1. tetragonal TaAs (tantalum arsenide) in I41md, #109: DFT (PBEsol) lattice constant a 3.433 Å, lattice constant c 11.59 Å, density 12.44 g/cm³, mean distance to the nearest neighbour 2.597 Å [measured: a = 3.437, c = 11.656 Å (body-centred tetragonal, earlier structural studies)]
2. orthorhombic tridymite (silica) in C2221, #20, under uniaxial strain of +2% in the [010] direction: non-SCC DFTB (tight binding) volume 14.0 Å³ per atom [measured: unstrained SiO2 (C2221): volume = 15.08 Å³/atom (diffraction)]
3. Si2N2O in Cmc21, -1% uniaxial strain along [100]: DFT (PBE) lattice constant a 8.876 Å, lattice constant b 5.565 Å, lattice constant c 4.902 Å, density 2.748 g/cm³, mean distance to the nearest neighbour 1.674 Å, shortest distance from Si to its first shell of neighbours 1.635 Å [measured: Si2N2O (Cmc21): a = 8.872, b = 5.492, c = 4.849 Å (diffraction, on the paper's own axes); unstrained Si2N2O (sinoite, Cmc21): density = 2.84 g/cm³]
4. trigonal TaNbVN3 in P3m1, #156: DFT (r2SCAN) density of states within about 0.4 eV of the Fermi level 0.114 states/eV per atom
5. trigonal ordered SnS0.25Se1.75 in P3m1, #156: rev-vdW-DF2 (remark: doubtful: the gap is so narrow that the bands may be inverted) mean electron mass 0.27 electron masses
6. cubic ordered Cd0.25Zn0.75Te in P-43m, #215: DFT (PBEsol) shear modulus (Hill average) 20.64 GPa, Young's modulus (Hill average) 54.10 GPa, elastic constant C11 65.45 GPa, elastic constant C12 38.68 GPa, elastic constant C44 27.60 GPa
7. monoclinic Ba2LaAg5S6 in C2/m, #12, (001)-plane biaxial strain: -1.2%: HSE06@PBE calculated smallest direct gap 2.522 eV
8. tetragonal MgSnO2 in P4mm, #99: DFT (r2SCAN) (remark: doubtful: it includes the strain energy of another functional's geometry) energy of formation -1.89 eV per atom
9. orthorhombic SrZrSi2 in Amm2, #38, (001)-plane biaxial strain: -0.5%: DFT (PBE) (remark: doubtful: it includes the strain energy of another functional's geometry) energy relative to the unstrained cell 2.040 meV/atom
10. Ru4Co3Ni in P4/mmm: DFT (PBE) net moment 0.69 μB per atom
11. PbAl2HfO6 in P4/mmm: HSEsol calculated smallest direct gap 4.009 eV
12. Nb3Zn in Pmm2: DFT (PBEsol) lowest optical phonon at the zone centre (negative if imaginary) -116.6 cm⁻¹